HgIn4Sb4Se [R3m] by DFT-HSE06 => theoretical smallest valence-to-conduction band gap at the same k-point 0.169 eV
Al3NAs2 [I-4m2], -1.5% [110] uniaxial strain by AM05 (remark: doubtful: the gap is so narrow that the bands may be crossed or inverted) => theoretical smallest valence-to-conduction band gap at the same k-point 0.106 eV
Kr [P6_3/mmc], external pressure of 3 GPa by rVV10 => theoretical smallest valence-to-conduction band gap at the same k-point 7.025 eV; vs experiment: Kr (solid, Fm-3m) at ambient pressure: band gap = 11.6 eV (single crystal)
Ba2CaO3 [C2/c], +2.4% shear strain between [001] and [010] by DFT-HSE06 => theoretical smallest valence-to-conduction band gap at the same k-point 4.536 eV
AgScPbO4 [I-4], at the lattice parameters of AgScGeO4 by DFT-HSE06 => theoretical smallest valence-to-conduction band gap at the same k-point 2.113 eV
Na2InSbI6 [R3] by DFT-PBEsol => theoretical smallest valence-to-conduction band gap at the same k-point 1.008 eV
tetragonal BaO2 [I4/mmm], uniaxially strained by +1.5% along [001], zero transverse strain by DFT-HSE06 => theoretical smallest valence-to-conduction band gap at the same k-point 3.794 eV
CdI2-type SnSe2 by HSE06+D3 => theoretical smallest valence-to-conduction band gap at the same k-point 1.959 eV; vs experiment: smallest direct gap = 1.62 eV (CdI2 type (C6), direct transition, optical absorption)
K2BaTa2O7 [I4/mmm] by HSE03 => theoretical smallest valence-to-conduction band gap at the same k-point 3.583 eV
Sr3Al2As4 [C2/c], external pressure of 1.5 GPa by DFT-HSE06 => theoretical smallest valence-to-conduction band gap at the same k-point 1.746 eV
LiNbO3-type ZnTiO3 [R3c], -4.5% [0001] uniaxial strain by DFT-HSE06 => theoretical smallest valence-to-conduction band gap at the same k-point 4.662 eV; vs experiment: unstrained ZnTiO3 (R-3): band gap = 3.06 eV
GaAl2N3 [I-4m2], +0.8% [100] uniaxial strain by vdW-DF3-opt2 => theoretical smallest valence-to-conduction band gap at the same k-point 3.173 eV; vs experiment: GaAl2N3 (alloy, P63mc): band gap = 4.87 eV (film, optical transmittance and reflectance)
RbMgH2F [P4/mmm] by SOGGA11 => theoretical smallest valence-to-conduction band gap at the same k-point 3.560 eV
Al3AsSb2 [P3m1] by r2SCAN0 => theoretical smallest valence-to-conduction band gap at the same k-point 1.893 eV
Cu2InAlOSe3 [P1] by DFT-HSE06 => theoretical smallest valence-to-conduction band gap at the same k-point 0.996 eV
MgPb2Sn3Te6 [C2/m] by BEEF-vdW => theoretical smallest valence-to-conduction band gap at the same k-point 0.818 eV